DFT results

r²SCAN run on Zr6AlGa2N3 in C2/m, no. 12 finished: volume per atom = 16.2 Å³ per atom
GGA-PBEsol run on BaMnOsO6 in P312, no. 149, moments aligned ↑↑↓ (remark: doubtful) finished: highest spin moment of any atom = 2.445 μB, relative total energy (ferromagnetic start = 0) = 33.30 meV per Mn atom
r²SCAN run on Fe5Co2Pt in R3m, no. 160 finished: theoretical density = 10.09 g cm⁻³, average nearest-neighbor distance = 2.433 Å, unit-cell parameter a = 4.089 Å, c-axis lattice parameter = 20.19 Å, average distance from the Pt site to its 8 nearest neighbors = 2.553 Å
B1WC run on Li6MoO6 in R-3, no. 148 finished: theoretical band-gap energy = 4.14 eV
GGA-PBEsol run on Ti4Ni3 in P6/mmm, no. 191 finished: volume per atom = 13.3 Å³ per atom
HSE06+D3 run on C2Cl16Si6 in P-1, no. 2 finished: unit-cell parameter a = 8.656 Å, b-axis lattice constant = 9.121 Å, c-axis lattice parameter = 9.259 Å, theoretical density = 2.010 g cm⁻³, average nearest-neighbor distance = 1.987 Å, min. Si–1NN distance = 1.910 Å
HSE06 run on Ag2ZnSiSe2Te2 in C2 finished: volume per atom = 27.1 Å³ per atom
TPSSh run on Sb4TeSe3Cl4 in P3m1, no. 156 finished: theoretical minimum vertical band gap = 1.639 eV
r²SCAN run on ordered Cd0.2Hg0.8Se in I-4, no. 82, biaxially strained by -4.5% in the (001) plane, cell otherwise fixed finished: average nearest-neighbor distance = 2.590 Å, min. Se–1NN distance = 2.580 Å, distance from selenium to the furthest atom in its first coordination sphere = 2.604 Å
MN15-L run on Ta3W2Mo3 in Pmmm, no. 47, biaxially strained by -1% in the (001) plane finished: near-Fermi-level density of states (DOS, window half-width ≈ 0.2 eV) = 0.491 states/eV per atom
GGA-PBEsol run on Nb3Co8Pt in P3m1, no. 156 finished: formation enthalpy = -0.26 eV per atom
MACE-MPA-0 (machine-learned potential) run on Pb2SnHgTe4 in P2/m, no. 10 finished: formation enthalpy = -0.29 eV per atom
r2SCAN+D3(BJ) run on Sb2Se2Te in R3m, no. 160 finished: volume per atom = 28.8 Å³ per atom [measured: volume = 28.79 Å³/atom (diffraction)]
r²SCAN run on RuRh2CoAl4 in R-3m, no. 166 finished: volume per atom = 12.7 Å³ per atom
GGA-PBEsol run on Co2FeNi3 in P4/mmm, no. 123 (remark: doubtful) finished: MAE (positive for easy axis) = 0.042 meV per atom, magnetocrystalline anisotropy constant K (K > 0 for an easy axis) = 0.647 MJ/m³
LDA run on Hf2Ni4ZnAl in P-3m1, no. 164 finished: volume per atom = 13.4 Å³ per atom
GGA-PBEsol run on AlB2-type HfB2 in P6/mmm, no. 191, [0001] axis strained uniaxially by +2% finished: theoretical band-gap energy = 0.00 eV [measured: unstrained HfB2 (P6/mmm): band gap = 0 eV (a metal, no gap)]
HSE06 run on ordered Cd0.5Mg0.5S in I-42d, no. 122 finished: formation enthalpy = -1.15 eV per atom
r²SCAN run on Cd3Hg3SSe5 in Cm finished: formation enthalpy = -0.50 eV per atom
r²SCAN run on HfCuSiAs in P4/nmm, no. 129 finished: unit-cell parameter a = 3.619 Å, c-axis lattice parameter = 9.672 Å, theoretical density = 9.045 g cm⁻³, average nearest-neighbor distance = 2.579 Å, min. Cu–1NN distance = 2.508 Å, distance from copper to the furthest atom in its first coordination sphere = 2.559 Å [measured: a = 3.634, c = 9.601 Å]
LDA run on Na3CrO4 in I-42m, no. 121 (remark: doubtful: it includes the strain energy of another functional's geometry) finished: formation enthalpy = -2.08 eV per atom
WC run on double perovskite Sr2AlTaO6 in Fm-3m, no. 225 finished: volume per atom = 11.8 Å³ per atom
GGA-PBEsol run on AuAlS2 in P42/m, no. 84 (remark: doubtful: it relaxed to a cell whose proportions differ from the given one's by over 8%) finished: static dielectric constant ε0 = 6.2
HSE06 run on Lu2Si2O7 in C2/m, no. 12 finished: min. Si–1NN distance = 1.622 Å, distance from silicon to the furthest atom in its first coordination sphere = 1.631 Å
PET-MAD-S 1.6 (machine-learned potential) run on Sr2Pt4AgBi3 in P-4m2, no. 115 (remark: doubtful: it relaxed to a cell whose proportions differ from the given one's by over 8%) finished: lowest optical-branch frequency at the BZ center (negative for an imaginary mode) = -53.40 1/cm
HSE06+D3(BJ) run on C22H14N2 in P21/c, no. 14 finished: volume per atom = 9.1 Å³ per atom [measured: volume = 9.59 Å³/atom (293 K, diffraction)]
r2SCAN+rVV10 run on PdSeBr in C2/m, no. 12 finished: direction-averaged hole mass mh (harmonic mean) = 1.644 m_e
LAK run on Pt7Sn in Fm-3m, no. 225 finished: near-Fermi-level density of states (DOS, window half-width ≈ 0.2 eV) = 1.060 states/eV per atom
r²SCAN run on Ba3AsClBr2 in P4/mmm, no. 123 finished: K0 = 28 GPa
MACE-MPA-0 (machine-learned potential) run on MnFeCo4Ga2 in R3m, no. 160, biaxially strained by +2.4% in the (11-20) plane finished: strain-induced change in total energy = 14.29 meV per atom, mean in-plane stress (negative in compression) = 7.578 GPa
optB88-vdW run on CoNi5In2 in I4/mmm, no. 139 finished: theoretical band-gap energy = 0.00 eV
BEEF-vdW run on Na2CdPbO4 in P2/m finished: electron effective mass m* = 0.28 m_e